Calculated properties

Q: What does DFT (LDA) give for ScBiFe2O6 (R3) (-1.5% biaxial strain in the (0001) plane)?
A: The cell volume per atom is 10 Å³ per atom.

Q: What does DFT-PBEsol give for thortveitite-type As2Cd2O7 (C2/m) (-3.6% uniaxial strain along [001], other dimensions held)?
A: The mean nearest-neighbor separation is 1.788 Å, the distance from cadmium to the closest atom in its first coordination shell is 2.207 Å and the longest center-to-vertex distance in the Cd coordination polyhedron is 2.308 Å.

Task: estimate the DFT-PBE result for AlCu2InSe4 (P-3m1).
Answer: cell volume per atom 25 Å³ per atom

Q: What does DFT-PBEsol give for CuGaS2 (P3m1)?
A: The cell volume per atom is 17 Å³ per atom.
In experiments on CuGaS2 (I-42d), the volume is 18.72 Å³/atom (diffraction).

Task: estimate the CHGNet 0.3.0 (machine-learned potential) result for AlInN4Y2 (P3m1) (-1% biaxial strain in the (0001) plane).
Answer: cell volume per atom 16 Å³ per atom

Task: estimate the DFT (r2SCAN) result for Ge2SiZr (P-4m2).
Answer: formation enthalpy 0.3 eV/atom

Task: estimate the DFT-PBE result for 3R-WS2 (R3m).
Answer: theoretical direct gap E_g,dir 1.931 eV
Experiment gives it a smallest direct gap of 2.06 eV (3R, 77 K, A exciton transition energy, exciton binding not added).

Task: estimate the DFT-PBEsol result for Ge2N4Si (Pm).
Answer: electron band mass 0.33 mₑ

Q: What does DFT-PBE give for GaP3Y2 (P-6m2) (remark: doubtful)?
A: The DOS near E_F (about ±0.2 eV) is 0.295 states/eV per atom.

Q: What does DFT-PBEsol give for α-O5V2 (Pmmn)?
A: The cell volume per atom is 12 Å³ per atom.
As measured, it has a volume of 12.65 Å³/atom (diffraction).

Q: What does MACE-MPA-0 (machine-learned potential) give for Cu2InLuO4 (P-3m1)?
A: The bulk modulus B_0 is 117 GPa.

Q: What does optB88-vdW give for AlAsGa2Sb2 (Imm2) (+4.5% shear strain between [001] and [100])?
A: The total energy per atom referenced to zero strain is 6.788 meV per atom and the shear stress is 1.733 GPa.

Task: estimate the r2SCAN+D3(BJ) result for GeO3Sn (C2/m) (+1.5% biaxial strain in the (001) plane).
Answer: cell volume per atom 14 Å³ per atom

Q: What does RPBE give for MgSiNSb (P3m1) (+1% uniaxial strain along [0001])?
A: The cell volume per atom is 21 Å³ per atom.

Q: What does DFT (LDA) give for a 2D slab of Nb3S4Se4W?
A: The DOS near E_F (about ±0.2 eV) is 0.620 states/eV per atom.

Q: What does DFT (LDA) give for AlCoCuIr (I-4m2)?
A: The DOS near E_F (about ±0.2 eV) is 1.103 states/eV per atom, the ⟨v_F⟩ is 2.227 10⁵ m/s, the spin polarization near the Fermi level is -35.01 % and the largest local spin magnetic moment μ_spin is 1.093 μB.

Q: What does DFT-PBE give for cubic O2Zr?
A: The harmonic average of the effective mass of holes over crystal directions is 0.712 mₑ.

Q: What does rigid-ion Morse (force field) give for O4SiTi (I4_1md) (remark: without LO-TO splitting)?
A: The highest optical phonon frequency at Γ is 983 cm-1.

Q: What does AM05 give for Cl6SiZn (P-3)?
A: The theoretical energy band gap is 1.8 eV.

Task: estimate the DFT-PBE result for Ge2HfV (R-3m) (on the lattice of HfTiGe2).
Answer: mean nearest-neighbor separation 2.618 Å and average V-site bond length (6 nearest neighbors) 2.576 Å

Q: What does PBE+D3(BJ) give for AsBiSe2Te (R3m)?
A: The C13 is 27.75 GPa, the C33 is 51.12 GPa, the C44 is 35.52 GPa and the ν_VRH is 0.238.

Task: estimate the DFT-PBE result for EuSeSrTe (R3m) (-4.5% uniaxial strain along [0001]) (remark: doubtful).
Answer: DOS near E_F (about ±0.2 eV) 0.465 states/eV per atom and spin polarization near the Fermi level 84.78 %

Q: What does DFT (r2SCAN) give for C5Ge2Pb5 (P3m1) (remark: doubtful: it includes the strain energy of another functional's geometry)?
A: The formation enthalpy is 1.4 eV/atom.

Task: estimate the DFT (LDA) result for AlB2Sb3 (Cmcm) (remark: doubtful: it includes the strain energy of another functional's geometry).
Answer: formation enthalpy 0.8 eV/atom